{"compound": "Ta2Ni", "space_group": "I4/mmm", "system": "on the lattice of Ta2Pt", "method": "r2SCAN", "elastic tensor component C44 [GPa]": 50.18}
{"compound": "titanium diselenide", "space_group": "P6_3mc", "system": "under biaxial strain of -1.6% in the (0001) plane", "method": "r2SCAN+D3(BJ)", "mean atomic volume [Å³/atom]": 22, "measured": "unstrained TiSe2 (P-3m1): volume = 21.80 Å³/atom (diffraction)"}
{"compound": "GeHgS", "space_group": "P3m1", "method": "rev-vdW-DF2", "median ħω of optical transitions [eV]": 3.125}
{"compound": "AlFeOsTi", "space_group": "F-43m", "method": "PBEsol", "ρ_calc [g/cm^3]": 10.18, "average nearest-neighbor distance ⟨dNN⟩ [Å]": 2.572, "lattice parameter along the a axis [Å]": 5.939, "Os-site bond length averaged over the 8 nearest neighbours [Å]": 2.572}
{"compound": "CFe2NiZn", "space_group": "P4/mmm", "system": "lattice parameters set to Fe2NiZnN values", "method": "PBEsol", "mean density of states in a window of roughly ±0.2 eV centred on EF [states/eV per atom]": 0.811, "spin polarization ratio near the Fermi energy [%]": -31.48, "GH [GPa]": 95.10, "E_Hill [GPa]": 248.5, "elastic tensor component C11 [GPa]": 433.5, "elastic tensor component C12 [GPa]": 147.2}
{"compound": "AgNi4Ti", "space_group": "F-43m", "system": "at p = 10 GPa", "method": "r2SCAN", "lattice parameter along the a axis [Å]": 6.550, "ρ_calc [g/cm^3]": 9.231, "average nearest-neighbor distance ⟨dNN⟩ [Å]": 2.447, "Ag-site bond length averaged over the 16 nearest neighbours [Å]": 2.745}
{"compound": "C4H5N3Se", "space_group": "P-1", "system": "lattice parameters set to C4H5N3S values", "method": "HSE06+D3(BJ)", "calculated VBM–CBM gap [eV]": 4.5}
{"compound": "BaIrO6Rh", "space_group": "P-31m", "method": "r2SCAN", "mean atomic volume [Å³/atom]": 15}